{"compound": "CeAgCd2", "space_group": "Fm-3m", "method": "r2SCAN", "calculated band gap [eV]": 0.00}
{"compound": "Mn3SbO8", "space_group": "P6_3mc", "method": "HSE06", "calculated band gap [eV]": 0.00}
{"compound": "CuNiP2O7", "space_group": "C2", "method": "HSE06", "calculated band gap [eV]": 3.50}
{"compound": "Bi3Ga5O12", "space_group": "Ia-3d", "method": "HSE06", "calculated band gap [eV]": 4.41}
{"compound": "ZrSe2IBr", "space_group": "P-1", "method": "HSE06", "calculated band gap [eV]": 1.93}
{"compound": "Rb2Mo9S11", "space_group": "R-3c", "method": "r2SCAN", "calculated band gap [eV]": 0.00}
{"compound": "Sr2Sn", "space_group": "Pnma", "method": "GW (G0W0 from r²SCAN)", "calculated band gap [eV]": 0.75}
{"compound": "Hf3Ge2", "space_group": "P4/mbm", "expt.": "band gap = 0 eV (metallic, no gap)", "method": "r2SCAN", "calculated band gap [eV]": 0.00}
{"compound": "BiAsO4", "space_group": "I41/amd", "method": "HSE06", "calculated band gap [eV]": 4.86}
{"compound": "Ba3BiSc2O9", "space_group": "P-3m1", "method": "r2SCAN", "calculated band gap [eV]": 0.00}
{"compound": "EuPtGe3", "space_group": "I4mm", "method": "r2SCAN", "calculated band gap [eV]": 0.00}
{"compound": "Rb2CdI2Cl2", "space_group": "Ama2", "method": "HSE06", "calculated band gap [eV]": 4.50}
{"compound": "Pd2VTe3", "space_group": "P2_1/m", "method": "r²SCAN+rVV10", "calculated band gap [eV]": 0.00}
{"compound": "C2H3AgN4", "space_group": "C2/c", "method": "HSE06", "calculated band gap [eV]": 4.89}
{"compound": "Ti4IrIn", "space_group": "C2/m", "method": "r2SCAN", "calculated band gap [eV]": 0.00}
{"compound": "Sc3Cu2Zn4", "space_group": "C2/m", "method": "r2SCAN", "calculated band gap [eV]": 0.00}
{"compound": "La3Mg5", "space_group": "Cmmm", "method": "r2SCAN", "calculated band gap [eV]": 0.00}
{"compound": "Ba2AlRuO6", "space_group": "R-3m", "method": "HSE06", "calculated band gap [eV]": 2.60}
{"compound": "K3Zn2PdF9", "space_group": "P-3m1", "method": "r2SCAN", "calculated band gap [eV]": 1.93}
{"compound": "Ga2SnTe", "space_group": "I-42d", "method": "HSE06", "calculated band gap [eV]": 0.70}
{"compound": "(H3O)2LiTiF6", "space_group": "C2/m", "method": "HSE06", "calculated band gap [eV]": 3.55}
{"compound": "RbBiHgF6", "space_group": "P312", "method": "r2SCAN", "calculated band gap [eV]": 3.84}
{"compound": "Y3AlSi3", "space_group": "Cmcm", "method": "HSE06", "calculated band gap [eV]": 0.00}
{"compound": "Ca2Au4Zn3Ga", "space_group": "P-4m2", "method": "r2SCAN", "calculated band gap [eV]": 0.00}